1. HfZrTaSe$_{6}$ [Cm, No. 8], sheet, 2-layer: PBE+D3(BJ) energy of cleavage 0.53 J/m²
2. CoNi$_{3}$Si$_{2}$ [Pmc2$_{1}$, No. 26], As$_{Si}$ (next to 4 Co and 6 Ni), on 1 of 8 sublattice sites: DFT (PBEsol) DOS within ~0.4 eV of E$_{F}$ 0.493 states/eV per atom
3. In3P2As [Cm]: DFT (PBE) atomic volume 27.7 Å³/atom
4. hcp Ni [P63/mmc], (10-10) surface, 6.4 Å film: DFT (PBEsol) E$_{vac}$ − E$_{F}$ 5.12 eV; vs lab value: Ni (fcc, Fm-3m): work function 5 eV (photoelectric)
5. LaY$_{2}$TaO$_{7}$ [Cmcm, No. 63]: MACE-MPA-0 (machine-learned potential) maximum zone-centre vibrational frequency of the computational cell 855.6 cm^-1
6. Ni$_{3}$In$_{2}$S$_{2}$ [R$\bar{3}$m, No. 166], Al$_{In}$ (6-fold site), on 1 of 8 sublattice sites: DFT (PBE) energy of substitution -0.01 eV
7. SrCu$_{2}$O$_{3}$ [Pmmn, No. 59], (100) face, slab thickness = 5.9 Å: AM05 DOS within ~0.2 eV of E$_{F}$ 0.570 states/eV per atom
8. BaPbZr$_{2}$O$_{6}$ [Pmm2, No. 25]: DFT (PBE) formation energy per atom -2.89 eV/atom
9. ordered Sc$_{0.75}$Al$_{0.25}$N [C2/m, No. 12], (010) face, slab thickness = 6.2 Å: DFT (PBEsol) ionization potential (IP) 3.54 eV
10. CdI2-type hafnium diselenide, sheet, 3-layer: PBE+D3(BJ) ⟨d$_{NN}$⟩ 2.668 Å, vertical distance between the top and bottom atoms 15.35 Å, mean layer spacing 6.090 Å
11. NaMnO2 [P-1]: r2SCAN meta-GGA largest on-site spin moment 3.588 μB; vs lab value: ordered moment 2.92 μB (for Mn, neutron powder diffraction)
12. corundum-type indium oxide: WC calculated minimum direct energy gap 0.978 eV; vs lab value: In2O3 (Ia-3): optical gap 3.7 eV (roughly, the onset of strong absorption, above a weak onset, at an unstated temperature)
13. ordered Ta$_{0.5}$Nb$_{0.5}$P [Pc, No. 7], (010) face, slab thickness = 9.4 Å: DFT (PBEsol) ⟨d$_{NN}$⟩ 2.460 Å, film thickness measured between the outermost atomic centers 8.402 Å, shortest interatomic distance 2.361 Å
14. La$_{2}$MnGa$_{6}$, (111) film, ~10 Å thick, indexed on the ordered crystal's axes, outermost Ga replaced by Ge: DFT (PBE) calculated band gap 0.00 eV
15. Ru3Co4 [C2/m], (100) surface, 8.2 Å film: r2SCAN meta-GGA DOS within ~0.2 eV of E$_{F}$ 1.566 states/eV per atom
16. HfPdAl [F$\bar{4}$3m, No. 216], (110) face, slab thickness = 4.3 Å: AM05 DOS within ~0.2 eV of E$_{F}$ 1.187 states/eV per atom
17. K3NaIn2Al2 [P-4m2]: DFT (PBEsol) atomic volume 27.1 Å³/atom
18. ordered Ga$_{0.5}$Al$_{0.5}$P [R3m, No. 160], neutral Ga$_{i}$, 28-atom host supercell, chemical potentials taken from the elemental phases: r2SCAN meta-GGA (remark: doubtful: it includes the strain energy of another functional's geometry) energy of formation 4.26 eV
19. ordered PbW$_{0.5}$Mo$_{0.5}$O$_{4}$ [C2, No. 5], In$_{Pb}$ (site 1 of 2), on 1 of 4 sublattice sites: AM05 total magnetization of the cell 1 μB, largest on-site spin moment 0.199 μB
20. hexagonal GST, Hf$_{Sb}$, on 1 of 8 sublattice sites: optB88-vdW calculated largest gap near E$_{F}$ 0.640 eV, calculated HOMO-LUMO gap 0.000 eV; vs lab value: undoped Ge2Sb2Te5 (hexagonal, P-3m1): optical gap 0.5 eV
21. germanium diselenide [P$\bar{3}$m1, No. 164], sheet, 4-layer: optB86b-vdW E$_{vac}$ − E$_{F}$ 5.75 eV
22. ordered PbHf$_{0.25}$Zr$_{0.75}$S$_{3}$ [Pm, No. 6]: DFT (PBE) (remark: doubtful: it includes the strain energy of another functional's geometry) E$_{mix}$ (ref. PbZrS$_{3}$ and PbHfS$_{3}$, both Pnma) 0.289 meV atom⁻¹
23. CeRhAs [Pnma, No. 62]: DFT-LDA a-axis length 7.235 Å, unit-cell edge length b 4.316 Å, c 7.237 Å, mass density 9.345 g cm⁻³, ⟨d$_{NN}$⟩ 2.575 Å, shortest interatomic distance 2.470 Å; vs lab value: a = 7.535, b = 4.308, c = 7.365 Å (on the paper's own axes)
24. ordered Sb$_{2}$Se$_{1.5}$Te$_{1.5}$ [C2/m, No. 12]: rev-vdW-DF2 atomic volume 29.9 Å³/atom
25. 4H-copper [P6$_{3}$/mmc, No. 194], (0001) face, slab thickness = 4.2 Å: DFT (PBE) DOS within ~0.2 eV of E$_{F}$ 0.348 states/eV per atom
26. Al3Ga2P4Sb [Cm]: GFN1-xTB (tight binding) maximum zone-centre vibrational frequency of the computational cell 426.3 cm^-1, E$_{mix}$ (ref. Ga$_{5}$P$_{4}$Sb and Al$_{5}$P$_{4}$Sb, both Imm2) -43.41 meV atom⁻¹
27. 4H-silicon carbide, (10$\bar{1}$0) face, H-terminated 8.0 Å slab: DFT (PBE) slab thickness between the outermost non-H nuclei 7.134 Å, smallest separation between two non-hydrogen atoms 1.887 Å
28. Li$_{2}$ScBiS$_{4}$ [C2/m, No. 12], (010) face, slab thickness = 5.7 Å: SCAN E$_{vac}$ − E$_{CBM}$ 4.38 eV
29. WGeSi [I4mm, No. 107], (110) face, slab thickness = 7.0 Å: DFT (PBE) DOS at the Fermi level 0.615 states/eV per atom
30. Co$_{4}$IrPtNi$_{2}$Si$_{8}$ [Cm, No. 8]: PET-OMat-S (machine-learned potential) bulk modulus 182 GPa
31. ordered FeS$_{0.5}$Se$_{0.5}$ [P4mm, No. 99], sheet, 3-layer: rev-vdW-DF2 (remark: doubtful) E$_{vac}$ − E$_{F}$ 5.01 eV
32. gold monoselenide [C2/m, No. 12], (010) face, slab thickness = 3.7 Å: DFT-LDA ⟨d$_{NN}$⟩ 2.417 Å, film thickness measured between the outermost atomic centers 3.253 Å, shortest interatomic distance 2.415 Å